DFT results

In the lab, unstrained Bi2O3 (P-421c) shows a volume of 16.91 Å³/atom (diffraction). r2SCAN0+SOC predicts that HP-Bi2O3 (P31c) (+1.6% biaxial strain in the (0001) plane) has a mean atomic volume of 16.5 Å^3/atom.

PBEsol predicts that monoclinic BiLuLi2Te4 (P2/m) has a mean atomic volume of 27.7 Å^3/atom.

r²SCAN predicts that tetragonal Zn4S2SeTe (P-4m2) has a mean atomic volume of 22.4 Å^3/atom.

r²SCAN gives monoclinic CsHF (C2/m) (-1.5% uniaxial strain along [100]) a mean atomic volume of 23.3 Å^3/atom.

MACE-MPA-0 (machine-learned potential) predicts that tetragonal IrMnTiHf (P4mm) has a mean atomic volume of 15.2 Å^3/atom.

r²SCAN predicts that tetragonal InTi3Si2 (P4/mmm) has a mean atomic volume of 15.9 Å^3/atom.

LDA gives trigonal Al2BaC2 (P-3m1) a mean atomic volume of 14.8 Å^3/atom.

r²SCAN gives Ba2SeH2 (P-3m1) (at 8 GPa) a mean atomic volume of 23.0 Å^3/atom.

When Pd (Fm-3m) is measured, the volume is 14.71 Å³/atom (diffraction). HSE06 gives rhombohedral Pd (R-3m) a mean atomic volume of 15.0 Å^3/atom.

r²SCAN predicts that WIr2In (P4/mmm) has a mean atomic volume of 15.8 Å^3/atom.

r2SCAN+rVV10 gives trigonal Pb2SiGe3 (P3m1) a mean atomic volume of 27.7 Å^3/atom.

LDA gives Rb2AuF (R-3m) a mean atomic volume of 26.6 Å^3/atom.